* WZ aluminium arsenide, on the lattice of GaAs: PBEsol elastic tensor component C33 145.7 GPa, elastic tensor component C44 30.76 GPa, polycrystalline longitudinal sound velocity 5.763 km s⁻¹, polycrystalline transverse sound velocity 3.210 km s⁻¹, θD^el 374.1 K; vs observed: unstrained AlAs (F-43m): longitudinal speed of sound 5.7 km/s (approximate, derived from GaAs/AlAs superlattice line frequencies with elastic model, along growth axis, Raman folded acoustic phonons); unstrained AlAs (cubic, F-43m): Debye temperature 417 K (300 K)
* GaInCuNaO4 in P3m1, no. 156: PBEsol (remark: doubtful: it includes the strain energy of another functional's geometry) formation energy from the elements -1.4 eV atom⁻¹
* GaInPAs in P3m1, no. 156, +1% biaxial strain in the (11-20) plane, other dimensions held: PET-OMat-S+D3(BJ) (machine-learned potential) lowest zone-centre optic mode frequency (negative when imaginary) 49.55 cm-1
* AlLuSc2O6 in P-6m2, no. 187: r2SCAN directional harmonic mean hole mass ⟨1/mh*⟩⁻¹ 1.230 m₀
* TiSiN2O in Cc, no. 9, -0.5% uniaxial strain along [001]: PBEsol largest Ti–ligand distance in the first coordination shell 1.923 Å, average transverse strain 0.140 %
* CdI2-type hafnium(IV) selenide, +2.4% shear strain between [11-20] and [0001]: GW (G0W0 from PBE) theoretical band gap Eg 0.8 eV; vs observed: unstrained HfSe2 (P-3m1): band gap 1.1 eV
* PbCsBrCl2 perovskite in P4/mmm, no. 123: PBE average volume per atom 39 Å3/atom
* TiHfN2 in R3m, no. 160: r2SCAN mean density of states in a window of roughly ±0.2 eV centred on EF 0.353 states/eV per atom, average vF 5.037 10⁵ m/s
* Zn4CdMgO6 in P2/m, no. 10, -1.6% biaxial strain in the (001) plane: r2SCAN me* 0.22 m₀
* HgGeTe2, two-dimensional crystal, -1.2% biaxial strain in its plane: PBEsol average nearest-neighbor distance 2.691 Å, vertical distance between the top and bottom atoms 5.061 Å, smallest first-neighbour distance of germanium 2.621 Å, largest Ge–ligand distance in the first coordination shell 2.804 Å
* In6NiFe2La in Pmmn, no. 59: PBE theoretical band gap on the k-point mesh, which may exceed the true gap (0 if below 0.1 eV) 0.00 eV
* TiSi4C5 in R3m, no. 160, -2% biaxial strain in the (0001) plane: GFN1-xTB (tight binding) theoretical band gap Eg 0.3 eV
* Si2C3 in I-4m2, no. 119, -2.4% uniaxial strain along [001]: r2SCAN a 2.990 Å, lattice parameter c 20.80 Å, density ρ 3.292 g cm⁻³, average nearest-neighbor distance 1.810 Å, smallest first-neighbour distance of silicon 1.843 Å, largest Si–ligand distance in the first coordination shell 1.848 Å
* V4BaK2O12 in I-4, no. 82: PBE+U magnetization M 0.0 Bohr magnetons per atom
* trilithium tantalate in Pmn21, no. 31, +1% uniaxial strain along [001], other dimensions held: PBE (remark: doubtful) directional harmonic mean hole mass ⟨1/mh*⟩⁻¹ 3.323 m₀
* Cu4MgSn in P-6m2, at 10 GPa: PBEsol mean density of states in a window of roughly ±0.2 eV centred on EF 0.152 states/eV per atom
* MnLaPS in P4/nmm, no. 129, at 8 GPa: r²SCAN+rVV10 mean density of states in a window of roughly ±0.2 eV centred on EF 0.274 states/eV per atom, degree of spin polarisation around EF 9.51 %, maximum local spin moment 1.900 μ_B
* GaB3N3P in Pmm2, no. 25: HSE06@PBE theoretical band gap Eg 2.4 eV
* AlAg in R-3m, no. 166, started as R-3m: EAM (force field) energy difference ΔE with respect to the Cmmm phase -11.90 meV per atom
* AlSc2GaB2N6 in Cm, no. 8, +1% uniaxial strain along [100]: PET-MAD-S 1.6 (machine-learned potential) average volume per atom 10 Å3/atom
* GeSn2N4 in P21/m: PBEsol (remark: without LO-TO splitting) highest phonon wavenumber at q = 0 (without LO–TO splitting) 800 cm-1
* Al4In4P4Sb3As in R3m, no. 160, -0.5% biaxial strain in the (0001) plane: PET-MAD-S 1.6 (machine-learned potential) (remark: without LO-TO splitting) highest phonon wavenumber at q = 0 (without LO–TO splitting) 416 cm-1
* hexagonal gadolinium(III) oxide, +1.6% uniaxial strain along [0001]: PBE average volume per atom 15 Å3/atom; vs observed: unstrained Gd2O3 (Ia-3): volume 15.70 Å³/atom (diffraction)
* AuCsSe in Cmcm, no. 63, +2.4% uniaxial strain along [100]: PBE average volume per atom 40 Å3/atom; vs observed: unstrained AuCsSe (Cmcm): volume 35.34 Å³/atom (diffraction)
* GaIn2N3 in P-3m1, on the lattice of AlIn2N3: PBEsol theoretical band gap Eg 0.5 eV
* TiHf2S6 in C2/m, no. 12: LAK directional harmonic mean hole mass ⟨1/mh*⟩⁻¹ 0.715 m₀
* ZnMg2O3 in P-3m1, no. 164: GLLB-SC theoretical band gap Eg 5.6 eV
* zinc telluride in P63mc, no. 186: Stillinger-Weber (force field) (remark: without LO-TO splitting) highest phonon wavenumber at q = 0 (without LO–TO splitting) 280 cm-1; vs observed: ZnTe (zinc blende, F-43m): highest zone-centre phonon 177 cm⁻¹ (single crystal, 300 K, off-resonance Raman)
* Rb2CuCl4 in Cmce, -1% biaxial strain in the (001) plane: SevenNet-0 (machine-learned potential) E(ε) − E(0) 0.567 meV per atom, average of the two in-plane principal stresses (tension taken as positive) -0.316 GPa
* Al8Ag2PtRu in C2, no. 5: PET-OMat-S (machine-learned potential) average volume per atom 17 Å3/atom
* AlGa4N5 in I-4m2, no. 119, -1.5% biaxial strain in the (100) plane: SevenNet-l3i5 (machine-learned potential) E(ε) − E(0) 6.087 meV per atom, average of the two in-plane principal stresses (tension taken as positive) -5.703 GPa
* Ga4N3P in P-6m2, no. 187: PBE+D3(BJ) average volume per atom 18 Å3/atom